Computed values

PET-MAD-S 1.6 (machine-learned potential) gives GeSi5Sn2 (Cm, monoclinic) a Hill-averaged shear modulus GH of 39.67 GPa and a Young's modulus (Voigt–Reuss–Hill average) of 100.1 GPa.
MACE-MPA-0 (machine-learned potential) predicts that FeNi6Pt (Pmm2, orthorhombic) has a Hill-averaged shear modulus GH of 81.40 GPa and a Young's modulus (Voigt–Reuss–Hill average) of 215.8 GPa.
GFN1-xTB (tight binding) gives AlGa5N6 (R3, rhombohedral) a Hill-averaged shear modulus GH of 52.01 GPa, a Young's modulus (Voigt–Reuss–Hill average) of 132.5 GPa, a C11 of 174.3 GPa, a C12 of 64.73 GPa, a C13 of 50.28 GPa and a C33 of 199.0 GPa.
MACE-MPA-0+D3(BJ) (machine-learned potential) predicts that B2GaLaO6 (R3, rhombohedral) has a Hill-averaged shear modulus GH of 30.51 GPa, a Young's modulus (Voigt–Reuss–Hill average) of 83.27 GPa, a C11 of 186.0 GPa, a C12 of 68.92 GPa, a C13 of 70.77 GPa and a C33 of 137.7 GPa.
PET-OMat-S (machine-learned potential) gives Co3Cu (P-6m2, hexagonal) a Hill-averaged shear modulus GH of 76.35 GPa, a Young's modulus (Voigt–Reuss–Hill average) of 199.5 GPa, a C11 of 294.6 GPa, a C12 of 138.7 GPa, a C13 of 91.91 GPa and a C33 of 313.3 GPa.
PET-OMat-S (machine-learned potential) gives Ge3Si3Ta10 (Fmm2, orthorhombic) a Hill-averaged shear modulus GH of 103.8 GPa, a Young's modulus (Voigt–Reuss–Hill average) of 265.7 GPa, a VRH Poisson's ratio of 0.280, a longitudinal acoustic velocity (polycrystalline average) of 5.051 km s⁻¹, a transverse sound velocity vt of the polycrystalline aggregate of 2.790 km s⁻¹ and a θD^el of 364.0 K.
optB88-vdW predicts that zincblende CdS has a Hill-averaged shear modulus GH of 15.99 GPa, a Young's modulus (Voigt–Reuss–Hill average) of 43.91 GPa, a C11 of 69.29 GPa, a C12 of 51.79 GPa and a C44 of 23.93 GPa. As measured, CdS (P63mc) has a Young's modulus of 45 GPa. As measured, CdS (hexagonal, P63mc) has a shear modulus of 15 GPa (293 K, polycrystal average from single-crystal data).
MACE-MPA-0 (machine-learned potential) predicts that Br2ILi3 (I4/mmm, tetragonal) has a Hill-averaged shear modulus GH of 13.33 GPa, a Young's modulus (Voigt–Reuss–Hill average) of 33.10 GPa, a C11 of 41.81 GPa, a C12 of 6.72 GPa, a C13 of 15.39 GPa and a C33 of 33.98 GPa.
r2SCAN predicts that stishovite (SiO2) (P42/mnm) has a Hill-averaged shear modulus GH of 226.5 GPa, a Young's modulus (Voigt–Reuss–Hill average) of 546.6 GPa, a C11 of 452.9 GPa, a C12 of 202.7 GPa and a C13 of 195.6 GPa. When SiO2 (P42/mnm) is measured, the shear modulus is 220 GPa (stishovite), the Young's modulus is 536.2 GPa (single crystal, Hill average of measured single-crystal constants), the C11 is 453 GPa (stishovite (rutile structure), 298 K), the C12 is 211 GPa (stishovite (rutile structure), 298 K) and the C13 is 203 GPa (stishovite (rutile structure), 298 K).
PBE predicts that MgTe2Zn (R3m, rhombohedral) has a Hill-averaged shear modulus GH of 14.37 GPa, a Young's modulus (Voigt–Reuss–Hill average) of 38.09 GPa, a C11 of 61.13 GPa, a C12 of 27.32 GPa and a C13 of 22.06 GPa.
PET-OMAD-S (machine-learned potential) gives VNbN2 (Pmm2) a Hill-averaged shear modulus GH of 208.4 GPa, a Young's modulus (Voigt–Reuss–Hill average) of 509.3 GPa, a VRH Poisson's ratio of 0.222, a longitudinal acoustic velocity (polycrystalline average) of 8.841 km s⁻¹, a transverse sound velocity vt of the polycrystalline aggregate of 5.287 km s⁻¹ and a θD^el of 820.5 K.
rigid-ion Morse (force field) gives MgZnO2 (P3m1) a Hill-averaged shear modulus GH of 34.35 GPa, a Young's modulus (Voigt–Reuss–Hill average) of 94.91 GPa and an energy per atom referenced to the Pmn21 structure of 0.81 meV/atom.